Computed values

formula, symmetry, case, method, remark, result, observed
cubic pyrochlore calcium pyrotantalate, -, -, r2SCAN, -, Poisson's ratio (Hill average) 0.232; longitudinal speed of sound in a polycrystal 6.913 km/s; transverse speed of sound in a polycrystal 4.085 km/s; elastic Debye temperature 573.4 K, -
FeCoPd₄Ni₅, Cm, +1.5% biaxial strain in the (001) plane, BEEF-vdW, -, density of states within about 0.4 eV of the Fermi level 1.097 states/eV per atom; spin polarisation near the Fermi level -63.87 %; largest spin moment on one atom 2.938 μB, -
BaAl2O4, P6322, +2.4% biaxial strain in the (0001) plane, mBJ, -, computed band gap 6.1 eV, unstrained BaAl2O4 (P63): band gap = 5.8 eV (approximate)
O, P42/mnm, at 4 GPa, M06-SX, -, largest spin moment on one atom 0.851 μB, -
Ca₃Nb₂TiO₉, P-3m1, -, HSE06, -, volume 12 Å³/atom, -
TiNi₂Si₃, R3m, -, PET-OMat-S (machine-learned potential), -, bulk modulus 148 GPa, -
stibnite Sb2S3, Pnma, +1.5% uniaxial strain along [001], r2SCAN+D3(BJ), -, lattice constant a 11.39 Å; lattice constant b 3.823 Å; lattice constant c 11.32 Å; density 4.575 g/cm³; mean distance to the nearest neighbour 2.501 Å; shortest distance from Sb to its first shell of neighbours 2.465 Å, "Sb2S3 (Pnma): a = 11.311, b = 3.839, c = 11.223 Å (diffraction, on the paper's own axes); unstrained Sb2S3 (black, Pnma): density = 4.64 g/cm³ (298 K)"
Nb₅Mn₃, P4/mmm, -, LDA, -, density of states within about 0.2 eV of the Fermi level 0.548 states/eV per atom, -
Ba2AgAl, R3m, -, PBEsol, -, density 4.251 g/cm³; mean distance to the nearest neighbour 3.073 Å; lattice constant a 4.710 Å; lattice constant c 24.98 Å; mean distance from the Ag site to its 3 nearest neighbours 2.719 Å, -
HfPd₄In₃, R-3m, -, PET-OMAD-S (machine-learned potential), -, elastic constant C44 29.53 GPa; Poisson's ratio (Hill average) 0.385; longitudinal speed of sound in a polycrystal 3.958 km/s; transverse speed of sound in a polycrystal 1.712 km/s; elastic Debye temperature 222.9 K, -
CsCoS₂, Immm, "-2.25% biaxial strain in the (100) plane, other dimensions held", SOGGA, -, density of states within about 0.2 eV of the Fermi level 0.814 states/eV per atom; spin polarisation near the Fermi level -28.10 %; largest spin moment on one atom 0.681 μB, -
Cr₃Au, Pm-3n, on the lattice of V3Au, HSE06, doubtful, spin polarisation near the Fermi level -30.03 %, -
SrCaLa₂Ag₂Se₆, Pm, -, MACE-MPA-0 (machine-learned potential), -, formation energy -1.6 eV/atom, -
Pt4NiAl2Ru3, Amm2, -, MACE-MPA-0 (machine-learned potential), without LO-TO splitting, highest zone-center phonon 273 cm-1, -
RbCdCO₃H, P-6m2, on the lattice of KCdCO3H, r2SCAN, -, electron effective mass 0.37 m_e, -
NbPt₆Zn, P4/mmm, -, LDA, doubtful: it includes the strain energy of another functional's geometry, formation energy -0.6 eV/atom, -
W₂Mo₂S₅Te₃, P3m1, -, rev-vdW-DF2, -, volume 20 Å³/atom, -
C₈H₆I₄, P-1, at 3 GPa, rVV10, without LO-TO splitting, highest zone-center phonon 3103 cm-1, -
CuIrI₆, C2/m, -, PBEsol+DMFT, -, largest lasting moment of a d shell in the paramagnet 0.007 μB; largest instantaneous moment of a d shell 0.171 μB; mass enhancement of the quasiparticles 1.000, -
Ta₈Co₂AlGa, P422, -, mBEEF, -, computed band gap 0.0 eV, -
Al₃Sc₂In₂N₇, I4/mmm, -0.75% biaxial strain in the (001) plane, PBEsol, -, volume 10 Å³/atom, -
YNiGe₂, Cmcm, -, SG4, -, density of states within about 0.2 eV of the Fermi level 0.411 states/eV per atom, -
Cu₃Ga₂Sb, P4/mmm, -, WC, -, computed band gap 0.0 eV, -
C₂₈H₁₀F₈Se₄, P2₁/c, on the lattice of C28H10F8S4, rVV10, doubtful, electron effective mass 2.69 m_e, -